Formula  Symmetry  System  Functional  Remark  Result  expt.
alpha-Cr  -  -  optB86b-vdW  -  isotropic shear modulus 132 GPa; isotropic Young's modulus 328 GPa; isotropic Poisson's ratio 0.247; elastic constant C11 479 GPa; elastic constant C12 85.1 GPa; elastic constant C13 85.1 GPa  shear modulus = 115 GPa (bcc, polycrystal), Young's modulus = 290 GPa (wire), Poisson's ratio = 0.21 (293 K), C11 = 339.8 GPa (bcc, 298 K), C12 = 67.8 GPa (bcc, single crystal, 298 K)
rock-salt CaTe  Fm-3m  -  HSE06  -  volume 32.5 Å³/atom  volume = 31.93 Å³/atom (diffraction)
CsErZnSe3  Cmcm  on the r2SCAN+rVV10 structure  PBE0  4f levels left out  calculated band gap 3.73 eV  optical gap = 2.56 eV (for the face normal to the 10.9 Å axis, at an unstated temperature, by optical absorption, on a single crystal)
wolframite-type MgMoO4  P2/c  -  HSEsol  -  formation energy -2.35 eV/atom  MgMoO4 (monoclinic, C2/m): formation enthalpy = -2.419 eV/atom (298 K)